Calculated properties

rock-salt SrS in Fm-3m, +3.6% biaxial strain in the (110) plane by PET-MAD-S 1.6 (machine-learned potential) -> strain energy E_s 22.27 meV atom⁻¹, avg. in-plane stress (+ = tension) 3.457 GPa
ordered W0.75Mo0.25Te2 in P-6m2, hexagonal, +2.4% strain applied along the [11-20] axis by rev-vdW-DF2 -> harmonic mean of the directional hole effective masses 1.306 m_e, strain energy E_s 5.153 meV atom⁻¹, uniaxial stress (tension positive) 2.665 GPa
ordered InSe0.5S0.5 in R3m, rhombohedral, under biaxial strain of +1.5% in the (0001) plane, other dimensions fixed by HSE06@PBE (remark: doubtful: the step to a band edge, which was taken from another method's bands, may not hold here) -> calculated minimum direct band gap 0.661 eV
ordered W0.5Mo0.5Co3 in P-6m2, hexagonal, biaxial ε_∥ = -1%, (0001) plane by DFT-LDA -> calculated energy band gap 0.00 eV
ThRh3 in Pm-3m by DFT-LDA -> lowest q = 0 optical phonon frequency ν_opt (minus sign if imaginary) 115.2 cm⁻¹
gallium monoarsenide (GaAs), +0.8% strain applied along the [110] axis by DFT-LDA -> volume per atom 22.3 Å³/atom [measured: unstrained GaAs (F-43m): volume 22.59 Å³/atom (diffraction)]
ZrPb2GeO6 in Amm2, orthorhombic by r²SCAN (remark: without LO-TO splitting) -> ω_max(Γ) 752 cm⁻¹
4H-carborundum, biaxial ε_∥ = +2.25%, (0001) plane by PW91 -> calculated energy band gap 2.12 eV [measured: unstrained SiC (4H, P63mc): band gap 3.3 eV (indirect)]
SnHfO4 in R-3m, rhombohedral by GGA-PBE -> volume per atom 11.1 Å³/atom
InSbSeTe2, isolated sheet by PET-OMat-S (machine-learned potential) (remark: without LO-TO splitting) -> ω_max(Γ) 178 cm⁻¹
SrTiO3 in Amm2, -0.8% uniaxial strain along [100] by GW (G0W0 from PBE) (remark: doubtful: the cell may not be fully relaxed) -> calculated energy band gap 3.50 eV [measured: unstrained SrTiO3 (Pm-3m): band gap 3.22 eV]
ordered MgScAl0.5Ga0.5O4 in Pm, monoclinic by MACE-MPA-0 (machine-learned potential) -> enthalpy of formation -3.04 eV per atom
ordered Ti3In0.5Al0.5C in P4/mmm, tetragonal by GGA-PBEsol -> bulk modulus B 161 GPa
cubic perovskite calcium titanium trioxide, P = 6 GPa by GGA-PBEsol (remark: without LO-TO splitting) -> ω_max(Γ) 631 cm⁻¹
Sn2Co3S2 in R-3m, rhombohedral by GGA-PBEsol -> volume per atom 15.0 Å³/atom [measured: volume 15.54 Å³/atom (diffraction)]
Ni3Fe2Mn in Pmma, orthorhombic by GGA-PBE -> volume per atom 11.4 Å³/atom
B6P in R-3m, at 4.5 GPa by GGA-PBE -> static relative permittivity 7.8
AlBNP in P-6m2, hexagonal, biaxial ε_∥ = -1%, (0001) plane by PBE+D3(BJ) -> a-axis length 3.126 Å, c 6.505 Å, crystal density 2.497 g/cm³, average distance from each atom to its closest neighbor 1.805 Å, shortest N–neighbor distance in the first coordination shell 1.805 Å, d_max from N to its first coordination shell 1.805 Å
HfSiC2 in P63mc, hexagonal, biaxial ε_∥ = -0.8%, (0001) plane by HSE -> calculated minimum direct band gap 1.594 eV
GeCdZnO3 in P3m1 by GGA-PBEsol -> enthalpy of formation -1.05 eV per atom
ordered K0.5Rb1.5NiO2 in Amm2, orthorhombic, biaxial ε_∥ = +1.2%, (001) plane by GGA-PBE -> calculated energy band gap 1.09 eV
ordered InAs0.5Sb0.5 in P3m1, trigonal, biaxial ε_∥ = +2%, (0001) plane by SevenNet-l3i5 (machine-learned potential) -> strain energy E_s 5.750 meV atom⁻¹, avg. in-plane stress (+ = tension) 1.372 GPa
WHfN2 in P-6m2, hexagonal by GGA-PBE -> θ_D from elastic constants 480.7 K
body-centered cubic nickel by GGA-PBE -> magnetization M 0.58 Bohr magnetons per atom [measured: Ni (bcc, Im-3m): saturation moment per atom 0.52 μB (film, grown on GaAs(100), thickness up to 3.5 nm)]